First-principles data

When monoclinic NbV<sub>3</sub>O<sub>10</sub> (Pm) is calculated with r2SCAN+D3(BJ), the cell volume per atom is 12.6 Å3/atom.
We ran DFT (PBEsol) on CdGa4Sb4Te (Cm) and found that its cell volume per atom is 29.7 Å3/atom.
When tetragonal Li<sub>4</sub>Ti<sub>4</sub>Pt<sub>4</sub>Al<sub>3</sub>Ga (I4mm) is calculated with PET-OMAD-S (machine-learned potential), the cell volume per atom is 14.8 Å3/atom.
We ran PET-OMAD-S (machine-learned potential) on monoclinic Mg<sub>5</sub>CdHg<sub>2</sub>Se<sub>8</sub> (Cm) and found that its cell volume per atom is 27.0 Å3/atom.
We ran DFT (PBEsol) on TaRuAu (I4mm) and found that its cell volume per atom is 16.0 Å3/atom.
We ran DFT (PBEsol) on cubic ordered Ta<sub>0.25</sub>Nb<sub>0.75</sub>Co<sub>3</sub> (Im-3m) and found that its cell volume per atom is 11.5 Å3/atom.
When rutile iridium(IV) oxide is calculated with DFT (r2SCAN), the cell volume per atom is 10.6 Å3/atom. Experimentally, it has a volume of 10.68 Å³/atom (diffraction).
When CdHg3Te4 (I-42m) is calculated with DFT (PBEsol), the cell volume per atom is 34.5 Å3/atom.
We ran DFT (PBEsol) on tetragonal YZrBi (I4/mmm) and found that its cell volume per atom is 25.5 Å3/atom.
We ran DFT (PBEsol) on trigonal CaZn<sub>2</sub>Bi<sub>2</sub> (P-3m1) and found that its cell volume per atom is 26.7 Å3/atom.
When tetragonal Hf<sub>3</sub>S (I-4) is calculated with hybrid DFT (HSE06), the cell volume per atom is 18.9 Å3/atom.
We ran DFT (PBEsol) on Hg2Zn7CdS4Se6 (Cm) and found that its cell volume per atom is 22.9 Å3/atom.
When triclinic Mg<sub>4</sub>ZnSTe<sub>2</sub>Se<sub>2</sub> (P1) is calculated with r2SCAN+rVV10, the cell volume per atom is 27.1 Å3/atom.
When Co3NiB4 (Cm) is calculated with MACE-MPA-0 (machine-learned potential), the cell volume per atom is 7.9 Å3/atom.
We ran DFT (r2SCAN) on InBiTe (Pnma) and found that its cell volume per atom is 36.1 Å3/atom.
When monoclinic Sr<sub>5</sub>CaO<sub>6</sub> (C2/m) is calculated with DFT (PBEsol), the cell volume per atom is 16.3 Å3/atom.
When cubic CsKUBr<sub>6</sub> (F-43m) is calculated with DFT (r2SCAN), the cell volume per atom is 37.6 Å3/atom.
When tetragonal Al<sub>2</sub>SiSe (I-42d) is calculated with r2SCAN-L, the cell volume per atom is 23.2 Å3/atom.
We ran DFT (r2SCAN) on monoclinic Ti<sub>3</sub>MnO<sub>8</sub> (Cm) and found that its cell volume per atom is 11.6 Å3/atom.
When CaCuO2 (P4/mmm) is calculated with DFT (PBEsol), the cell volume per atom is 11.5 Å3/atom.
When hexagonal La<sub>6</sub>InPb<sub>2</sub> (P-62m) is calculated with DFT (PBEsol), the cell volume per atom is 32.6 Å3/atom.
When LiHfZrN3 (C2/m) is calculated with DFT (r2SCAN), the cell volume per atom is 11.6 Å3/atom.
When rhombohedral ordered RhAl<sub>0.125</sub>Ga<sub>0.875</sub> (R3) is calculated with PET-OMAD-S+D3(BJ) (machine-learned potential), the cell volume per atom is 13.3 Å3/atom.
We ran r2SCAN+D3(BJ) on rhombohedral ordered ZnTe<sub>0.25</sub>Se<sub>0.75</sub> (R-3m) and found that its cell volume per atom is 24.2 Å3/atom.
When rhombohedral NaLi<sub>2</sub>Rh<sub>3</sub>S<sub>6</sub> (R-3) is calculated with PET-OMat-S (machine-learned potential), the cell volume per atom is 16.8 Å3/atom.
We ran SevenNet-l3i5+D3(BJ) (machine-learned potential) on monoclinic ordered Zr<sub>0.5</sub>Ti<sub>0.5</sub>O<sub>2</sub> (C2/m) and found that its cell volume per atom is 13.2 Å3/atom.
When orthorhombic Hf<sub>2</sub>V<sub>2</sub>SiGe (Cmcm) is calculated with DFT (r2SCAN), the cell volume per atom is 16.1 Å3/atom.
When HfPd3Al2 (P-3m1) is calculated with SevenNet-0 (machine-learned potential), the cell volume per atom is 16.0 Å3/atom.
When monoclinic Hf<sub>3</sub>ZrPt<sub>4</sub>Ga<sub>2</sub>Bi<sub>2</sub> (C2) is calculated with DFT (PBEsol), the cell volume per atom is 20.8 Å3/atom.
When tetragonal Ga<sub>2</sub>VPO<sub>8</sub> (P-4) is calculated with hybrid DFT (HSE06), the cell volume per atom is 17.4 Å3/atom.
When La2PtN2 (I4/mmm) is calculated with DFT (r2SCAN), the cell volume per atom is 17.9 Å3/atom.
When tetragonal HfTiNbPd (P4mm) is calculated with DFT (r2SCAN), the cell volume per atom is 17.6 Å3/atom.